Formula & Symmetry & System & observed & Method & Result \\
\hline
CsNa2Bi & Pmmn & - & - & PBEsol & density of states within about 0.4 eV of the Fermi level 0.389 states/eV per atom \\
rhombohedral Hg₄ZnS₂Te₃ & R3m, rhombohedral & - & - & HSE06 & calculated band gap 0.00 eV \\
tetragonal Au₂HgGeTe₄ & I-42m, tetragonal & - & - & mBEEF & volume 30.8 Å³ per atom \\
LiNbO3-type magnesium metasilicate & - & - & MgSiO3 (Pbca): volume = 10.40 Å³/atom (diffraction) & PET-OMat-S (machine-learned potential) & volume 8.6 Å³ per atom \\
monoclinic SnSeS & P2/m, monoclinic & - & SnSeS (alloy, P-3m1): band gap = 1.59 eV (nanostructure, diffuse reflectance) & HSE06 & calculated band gap 1.24 eV \\
orthorhombic Ga₂STe₂ & Imm2, orthorhombic & - & - & PBEsol & volume 27.9 Å³ per atom \\
cubic BaSrSn & F-43m, cubic & - & - & vdW-DF2 & volume 49.0 Å³ per atom \\
cubic TiNiCuAl & F-43m, cubic & (001) in-plane biaxial strain of +0.5% & - & HSE06 & lowest optical phonon at the zone centre (negative if imaginary) 129.6 cm⁻¹ \\
Ta10SiGe & C2/m & - & - & PBEsol & density of states within about 0.4 eV of the Fermi level 0.810 states/eV per atom; highest zone-centre vibration of the computed cell 296.0 cm⁻¹ \\
Cs2VI3F & Immm & +2% uniaxial strain along [010] & - & MS1 & largest spin moment on one atom 2.693 μB \\
cubic Ca₂PdRh & Fm-3m, cubic & - & - & revTPSS & volume 20.1 Å³ per atom \\
Y2Rh3Ge & R-3m & - & - & PBEsol+DMFT & largest lasting moment of a d shell in the paramagnet 0.027 μB; largest instantaneous moment of a d shell 1.195 μB; mass enhancement of the quasiparticles 1.058 \\